Computed values

TaWSe₄ (P-6m2, No. 187) by DFT (PBE) → density of states within about 0.4 eV of the Fermi level 0.365 states/eV per atom
SrCl₂(010) surface (Pnnm, No. 58), 10.0 Å thick film by r2SCAN+D3(BJ) → ionization energy 7.86 eV
Ta2Nb3WC6 (C2/m), (100) surface, 14.1 Å film by DFT (PBEsol) → surface energy 3.38 J/m2
Al₂AsSb (P3m1, No. 156), neutral Sb-site vacancy, 36-atom supercell, referenced to the pure elements by WC (remark: doubtful: it includes the strain energy of another functional's geometry) → defect formation energy 2.85 eV
Y₂GaAlN₄ (Cm, No. 8) by HSE06@PBE → calculated band gap 2.41 eV
Sc₂GeSiO₇ (Cm, No. 8) by HSE06 hybrid DFT → calculated band gap 6.37 eV
SnGe₂SiO₈ (C2, No. 5) by LAK (remark: doubtful: it includes the strain energy of another functional's geometry) → energy of mixing from Ge3SiO8 and Sn3SiO8 in the C2 structure -1.850 meV/atom
rhombohedral NaNbO₃(11-20) surface (R3c, No. 161), 5.5 Å thick film by SevenNet-0 (machine-learned potential) → surface energy 0.58 J/m2
Al₅GaNP₂As₃ (Cm, No. 8), neutral interstitial Ga, 36-atom supercell, referenced to the pure elements by DFT (PBEsol) (remark: doubtful: it includes the strain energy of another functional's geometry) → defect formation energy 1.30 eV
Ga₂Se₃, (010) slab, thickness: approx. 12 Å by PBE0@PBE → electron affinity 3.58 eV
MgO by DFT (PBE) → volume 9.6 Å³/atom; vs measured: volume = 9.31 Å³/atom (296 K, diffraction)
SnSi2Ge3 (P3m1), (11-20) surface, 6.1 Å film, hydrogen-capped by DFT (PBEsol) → ionization energy 4.68 eV